Computed values

crystal & symmetry & system & theory & remark & computed band-gap energy [eV] & measured \\
\hline
TiMo & R$\bar{3}$m, no. 166 & under an applied pressure of 1.5 GPa & AM05 & - & 0.00 & - \\
CoZnSn$_{8}$ & C222, no. 21 & - & PBEsol & - & 0.00 & - \\
MgO & Fm-3m & +1.2% biaxial strain in the (001) plane & GW (G₀W₀@PBEsol) & - & 6.71 & unstrained MgO (Fm-3m): band gap 7.8 eV (direct) \\
ordered Ge$_{1.5}$Si$_{1.5}$N$_{4}$ & C2, no. 5 & - & HSE06@PBE & - & 4.08 & - \\
GeO$_{2}$ & - & 2D form & PBEsol & - & 2.95 & - \\
ScAlO3 & Cm & -2.4% uniaxial strain along [100], other dimensions held & HSE06 & - & 4.99 & - \\
Sn$_{4}$ZrSe$_{9}$Te & P3m1, no. 156 & - & PBE+D3(BJ) & - & 0.00 & - \\
GaAlBN3 & P3m1 & at 12 GPa & HSE06@PBE & - & 4.13 & - \\
ordered CdS$_{0.5}$Se$_{0.5}$ & P4/nmm, no. 129 & - & r2SCAN+rVV10 & doubtful: the gap is so narrow that the bands may be crossed or inverted & 0.14 & - \\
Ba3Hf2SnO9 & P4/mmm & - & AM05 & - & 2.72 & - \\
BaCaRu2O6 & Imm2 & on the lattice of BaSrRu2O6 & HSEsol & - & 0.00 & - \\
In6SbBi & P-6m2 & - & PBE & - & 0.00 & - \\
TiWO$_{5}$ & Pmn2$_{1}$, no. 31 & biaxial ε$_{∥}$ = +1.6%, (001) plane & HSE06 & - & 2.74 & - \\
rhombohedral BaTiO$_{3}$ & - & ε_[1$\bar{1}$00] = -3.6%, uniaxial & optB88-vdW & - & 2.45 & unstrained BaTiO3 (tetragonal, P4mm): band gap 3.3 eV \\
Ge$_{2}$PtS$_{3}$Se$_{3}$ & - & 2D form, +0.5% in-plane biaxial strain & HSE06@PBE & - & 1.17 & - \\
wurtzite AlP & P6$_{3}$mc, no. 186 & under an applied pressure of 0.5 GPa & GW (G₀W₀@LDA) & - & 2.78 & AlP (F-43m) at ambient pressure: band gap 2.45 eV (300 K, indirect) \\
Mg$_{2}$ZnO$_{3}$ & P$\bar{3}$m1, no. 164 & ε_[0001] = -2.4%, uniaxial & LDA (VWN) & - & 3.01 & - \\
LiCd$_{2}$Al$_{2}$ & P4/nmm, no. 129 & - & PBEsol & - & 0.00 & - \\
perovskite KZnF$_{3}$ & Pm$\bar{3}$m, no. 221 & ε_[001] = -1%, uniaxial & GW (G₀W₀@PBE) & - & 7.26 & - \\
LaBiGa$_{2}$O$_{6}$ & P4/mmm, no. 123 & under an applied pressure of 12 GPa & LDA & - & 2.71 & - \\
LuScAuGa & F$\bar{4}$3m, no. 216 & - & PBEsol & - & 0.00 & - \\
MgCdZn$_{2}$O$_{4}$ & P3m1, no. 156 & ε_[11$\bar{2}$0] = -1%, uniaxial & HSE06@PBE & - & 1.91 & - \\
AlB2N3 & R-3c & - & HSEsol & - & 4.04 & - \\
NbAs & I4$_{1}$md, no. 109 & biaxial ε$_{∥}$ = +2%, (001) plane & LAK & - & 0.00 & unstrained NbAs (I41md): band gap 0 eV (metallic, no gap) \\